DFT results

Formula, Symmetry, System, Method, Remark, Theoretical band gap [eV], measured
HSScSe, "Cmc2₁, orthorhombic", +3% (010) biaxial strain, r2SCAN+rVV10, -, 1.41, -
BiKO₆Ti₂, "R3, rhombohedral", -, DSH, -, 5.00, "K0.5Bi0.5TiO3 (alloy, P4mm): optical gap 3.01 eV (ceramic, direct-gap Tauc plot, UV-visible Tauc plot)"
Cu₃Pb, "Pmmn, orthorhombic", -, GGA-PBEsol, -, 0.00, -
magnesium metastannate (MgSnO₃), "P4mm, tetragonal", -, GW (G0W0@PBE), -, 2.61, "MgSnO3 (phase not stated): optical gap 3.38 eV (film, direct allowed, spray-deposited from 1:1 Mg:Sn solution, annealed at 500 C, Tauc plot)"
AuCdGe₄Sb₄, "P2, monoclinic", at a pressure of 3 GPa, HSE03, -, 0.00, -
ordered Si₀.₅Sn₀.₅, "I4̄, tetragonal", -0.8% (001) biaxial strain, HSE06, -, 0.94, -
Cd₃PbS₄, "Pm, monoclinic", -, WC, -, 0.77, -
HfNb3In2, P1, -1% biaxial strain in the (001) plane, HSE12+SOC, -, 0.00, -
rock-salt HfN, Fm-3m, -, LDA, -, 0.00, "band gap 0 eV (a metal, no gap)"
Co₃Ni, "P6̄m2, hexagonal", -0.5% (0001) biaxial strain, PBEsol+DMFT, -, 0.00, -
CoPd₂, "I4/mmm, tetragonal", -, GGA-PBEsol, -, 0.00, -
RuCo2Pt5Ni2, P2/m, -, PBEsol+DMFT, -, 0.00, -
Cs3NaTe4, Immm, -1.6% uniaxial strain along [001], B1WC, -, 1.18, -
ordered Ge₁.₅Si₀.₅C, "Cm, monoclinic", at a pressure of 2.5 GPa, r²SCAN, -, 0.00, -
NbW3SSe7, P3m1, at 4.5 GPa, r2SCAN+D3(BJ), -, 0.00, -
LaSH, P-6m2, -, GGA-PBEsol, -, 1.81, -
Bi₂BrClO₂, -, "free-standing 2D crystal, isotropic in-plane strain of -1%", HSE06, -, 3.55, -
Al₂BIn₃P₆, "P3m1, trigonal", at a pressure of 4.5 GPa, r²SCAN, doubtful: the gap is so narrow that the bands may be crossed or inverted, 0.10, -
C₂F₆Hg₂O₆Se₂, "P1̄, triclinic", at a pressure of 1.5 GPa, LDA, -, 2.96, -
Hf3TaAl2C2, P-3m1, -, r²SCAN, -, 0.00, -
AuNb₈, "I4/mmm, tetragonal", +2% (001) biaxial strain, HSE06, -, 0.00, -
NbBSe, R-3m, -, PBEsol+DMFT, -, 0.00, -
Bi₂Sb₄SeTe₈, "Cm, monoclinic", +3.6% biaxial (001) strain at constant perpendicular cell length, GW (G0W0@r2SCAN), -, 0.53, -
Cd₃S₂Te, "Cm, monoclinic", +4.5% (001) biaxial strain, evGW@r2SCAN, -, 1.53, -